First-principles data

[r²SCAN+U] GeNi4O6 (space group C2/m, No. 12): magnetization M = 0.00 μB per atom
[RPA, on RPBE's structures] MgNiSi (space group P4/nmm), (001) surface, sites: 2: adsorption energy ΔE_ads of H at the random-phase approximation (RPA) level = -0.29 eV, adsorption energy of CO in the random phase approximation = -0.36 eV, adsorption energy difference (H minus CO) in the random phase approximation = 0.07 eV
[r²SCAN+rVV10] selenium dioxide (SeO2) (space group P21, No. 4): ρ = 4.02 g/cm^3, cohesive energy = 3.51 eV/atom; vs experimental value: SeO2 (selenolite, P42/mbc): density 4.162 g/cm³
[GGA-PBEsol] Pt4Si3As (space group P21), (10-1) surface: surface energy per unit area = 0.85 J m-2
[an estimate of Ce³⁺'s light (r²SCAN+U ΔSCF and a learned potential's force constants)] monocalcium aluminate (CaAl2O4) (space group P21/m, No. 11): predicted Stokes shift ΔS of the Ce³⁺ activator = 0.26 eV, estimated spectral width of each of the two luminescence bands of trivalent cerium at 300 K = 224 meV
[r²SCAN] AgAlHg (space group P-3m1, No. 164): magnetization M = 0.00 μB per atom
[r²SCAN+U] Ba16CrF48V7 (space group P-1, No. 2): average volume per atom = 17.2 Å3/atom
[r²SCAN] CuN24Si6Ta15 (space group P-62m, No. 189): average volume per atom = 11.0 Å3/atom
[DFT-LDA] BiSe (space group R3m): E_form = -0.26 eV/atom; vs experimental value: BiSe (P-3m1): formation enthalpy -48.1 kJ/mol (298.15 K, direct synthesis calorimetry)
[vdW-DF3-opt2] LuSbBr3 (space group P-3): computed E_gap = 0.96 eV
[r²SCAN] AuGaO2(10-10) (space group P63/mmc, No. 194): surface energy per unit area = 0.88 J m-2
[r²SCAN+rVV10] ClGaHgS2(010) (space group Pnnm, No. 58): electron affinity (semilocal DFT) = 5.57 eV, ionization energy (IE) calculated with a semilocal XC functional = 7.16 eV
[r²SCAN] Mg6VMn3Fe5H30 (space group P1): E_form = -0.22 eV/atom
[HSE] HgV2O6 (space group C2/m): computed min. direct gap = 3.30 eV, computed Eg (with SOC) = 3.13 eV
[GGA-PBEsol] LiRhSn (space group Cmcm, No. 63): ρ = 7.44 g/cm^3, signed distance to the hull of all other phases (positive above) = 54 meV/atom, N(EF) = 0.35 per eV per atom
[r²SCAN] TiRhSn (space group F-43m), (100) surface: surface energy per unit area = 1.41 J m-2
[r²SCAN] Ca3Ga (space group Pnma): E_form = -0.30 eV/atom
[r²SCAN] Ti6GaC (space group R-3): computed E_gap = 0.00 eV
[r²SCAN] VW(151) (space group Cmmm, No. 65): work function Φ = 4.53 eV
[r²SCAN] C12N4Si15 (space group I-43m, No. 217): average volume per atom = 10.4 Å3/atom
[r²SCAN] Al4Ba4Si16Zn3 (space group P-43n, No. 218): ρ = 3.64 g/cm^3, signed distance to the hull of all other phases (positive above) = 45 meV/atom, cohesive energy = 3.99 eV/atom, N(EF) = 0.35 per eV per atom
[r²SCAN] CaLaMgO6Sb (space group Pc, No. 7): E_form = -2.87 eV/atom
[HSE06+D3] B2F12Hg3 (space group R-3, No. 148): average volume per atom = 13.7 Å3/atom
[r²SCAN+rVV10] BeF6Ni (space group Pbca, No. 61): bulk modulus B = 36 GPa
[r²SCAN] Ti10GaSb6 (space group P-31m), (2-1-12) surface: work function Φ = 4.04 eV
[r²SCAN] calcite-type cadmium carbonate: self-trapped hole (STH) binding energy = 0.49 eV, self-trapped hole level depth = 1.37 eV
[r²SCAN] Co2Lu3Si3 (space group Cmcm, No. 63) (remark: the magnetic order is undecided): magnetization M = 0.00 μB per atom
[r²SCAN] Ag7GeS6 (space group P213, No. 198), temperature: 690, phases: crystal: AIMD crystal volume at 690 K = 21.49 Å3/atom
[GGA-PBEsol] BiCo3Sn2TaTiV (space group Cm, No. 8): ρ = 9.91 g/cm^3, signed distance to the hull of all other phases (positive above) = 55 meV/atom
[r²SCAN+rVV10] ordered MgIn0.5Al1.5Te2Se2 (space group P1, No. 1): ρ = 4.33 g/cm^3, cohesive energy = 3.60 eV/atom
[r²SCAN+rVV10] ordered Sn0.5Ge0.5F3 (space group P1, No. 1): magnetization M = 0.00 μB per atom
[r²SCAN+rVV10] Mg2S3Sb2Sr4 (space group P-3m1, No. 164): average volume per atom = 28.5 Å3/atom